Calculated properties

At the PBE+D3(BJ) level, a two-dimensional crystal of SbGaSe₂Te (space group R3m, rhombohedral) (1 layer) shows an energy of formation of -0.22 eV per atom.
At the MACE-MPA-0 (machine-learned potential) level, GdSc4In3O12 (space group P3m1) (remark: doubtful: the cell and its end members may not have kept one structure) shows an energy of mixing from GdScO3 and ScInO3 in the P-3m1 structure of 13.31 meV/atom.
At the PBEsol level, the (100) surface of α-PbO2 (space group Pbcn) (10.1 Å film) shows a surface energy of 1.17 J/m².
According to PBEsol, a (010)-oriented surface of orthorhombic barium hydride (10.3 Å film) has an ionization potential of 3.60 eV.
At the PBE level, a neutral H interstitial in marcasite FeS2 (space group Pnnm) (24-atom cell, S-rich) shows a defect formation energy of 1.89 eV.
At the PBE+D3 level, a two-dimensional crystal of silicon disulfide (space group P2₁/c, monoclinic) (2 layers) shows a calculated band gap of 3.08 eV.
According to rev-vdW-DF2, a two-dimensional crystal of ordered GeS₀.₅Se₀.₅ (space group Pmc2₁, orthorhombic) (1 layer) has an energy of formation of -0.19 eV per atom.
At the PBE level, beta-yttrium pyrosilicate (space group C2/m, monoclinic) shows a volume of 13.3 Å³ per atom. Experimentally, it has a volume of 12.92 Å³/atom (280 K, diffraction).
According to PBE, Co2Si (space group Pnma) has a lattice constant a of 4.882 Å, a lattice constant b of 3.712 Å, a lattice constant c of 7.041 Å, a density of 7.599 g/cm³, a mean distance to the nearest neighbour of 2.304 Å and a shortest distance between two atoms of 2.291 Å. Experiment gives it a = 4.918, b = 3.738, c = 7.109 Å (diffraction, on the paper's own axes) and a density of 7.42 g/cm³ (α (orthorhombic)).
According to r2SCAN, the (110) surface of B2 PdCu (space group Pm-3m) (12.8 Å film) (remark: doubtful) has a density of states within about 0.2 eV of the Fermi level of 0.641 states/eV per atom.
According to PBE0@PBE, Bi₃AsAl₄O₁₂ (space group R3m, rhombohedral) has a calculated band gap of 4.89 eV.
At the PBE level, a neutral Al vacancy in InAlO3 (space group R32) (40-atom cell) shows a calculated widest gap near the Fermi level of 2.249 eV and a calculated gap between filled and empty levels of 0.000 eV.
According to r2SCAN, a (101̄0)-oriented surface of hcp hafnium (space group P6₃/mmc, hexagonal) (10.9 Å film) has a mean distance to the nearest neighbour of 3.101 Å, a distance between the film's outermost nuclei of 9.016 Å and a shortest distance between two atoms of 3.092 Å.
At the PBE+D3 level, SnGe₂N₄ (space group P2₁/m, monoclinic) shows a calculated band gap of 0.98 eV.
At the r2SCAN level, Ga₂Cd₃GeO₈ (space group Cm, monoclinic) (remark: doubtful: it includes the strain energy of another functional's geometry) shows an energy of formation of -1.57 eV per atom.
At the PBEsol level, a thin (001)-oriented layer of ZnMg₂ (about 14 Å thick, with Ag for the outermost Mg) shows a work function of 4.24 eV.
At the PBEsol level, ordered ZnSe₀.₈Te₀.₂ (space group R3m, rhombohedral) shows a mean electron mass of 0.10 electron masses.
According to SevenNet-l3i5 (machine-learned potential), a (100)-oriented surface of Cu₅Ni (space group C2/m, monoclinic) (12.2 Å film) has a surface energy of 1.24 J/m².
At the r2SCAN level, a (100)-oriented surface of NiCoFe (space group I4mm, tetragonal) (3.7 Å film) shows a calculated band gap of 0.00 eV.
At the PBE level, a (100)-oriented surface of PdCs₂I₂F₄ (space group C2/m, monoclinic) (4.4 Å film) shows an electron affinity of 4.51 eV.
At the PBE level, a (100)-oriented surface of GaIn₂N₃ (space group I4̄m2, tetragonal) (3.4 Å film) shows a calculated smallest direct gap of 0.893 eV.
At the LDA level, GaAl₂In₉Te₃Se₉ (space group P31m, trigonal) (remark: doubtful: it includes the strain energy of another functional's geometry) shows an energy of mixing from In3GaTeSe3 and In3AlTeSe3 in the P3m1 structure of -0.792 meV/atom.
According to r2SCAN, ordered Mg₀.₅Zn₀.₅O (space group P4/mmm, tetragonal) has a volume of 9.5 Å³ per atom.
At the HSEsol level, a (112̄0)-oriented surface of In₃PAs₂ (space group P3m1, trigonal) (4.3 Å film) shows a calculated smallest direct gap of 2.332 eV. Measurements on bulk In3PAs2 (alloy, F-43m) find a band gap of 0.7 eV (0 K, transmission edge and photoluminescence).
According to PBEsol, NiPtZr₂ (space group Amm2, orthorhombic) has a lowest optical phonon at the zone centre (negative if imaginary) of 116.9 cm⁻¹.
At the PBE level, Sn4As3P (space group Pm-3m) shows an energy of formation of -0.04 eV per atom.
According to PBE, ordered Li₃SbSe₁.₅S₁.₅ (space group P1, triclinic) has an energy of formation of -0.92 eV per atom.
According to PET-OMat-S (machine-learned potential), Ta₂Ti₂ZrN₅ (space group Immm, orthorhombic) has an energy of formation of -1.44 eV per atom.
According to PBEsol, a (100)-oriented surface of PtK₂H₄ (space group I4/mmm, tetragonal) (8.5 Å film) has a surface energy of 0.26 J/m².
At the HSE06@PBE level, a two-dimensional crystal of rhombohedral molybdenum disulphide (5 layers) (remark: doubtful) shows an ionization potential of 5.46 eV. In the lab, MoS2 (2H monolayer, P63/mmc) shows an ionisation energy of 6.02 eV (monolayer, UPS).
According to PBEsol, a (101̄0)-oriented surface of Mg₃SSe₂ (space group P3̄m1, trigonal) (9.8 Å film) has an ionization potential of 4.28 eV.
According to PBE, an antimony atom occupying a niobium lattice site (Sb_Nb) in niobium monoxide (space group Pm3̄m, cubic) (1 in 12) has a density of states within about 0.4 eV of the Fermi level of 0.386 states/eV per atom.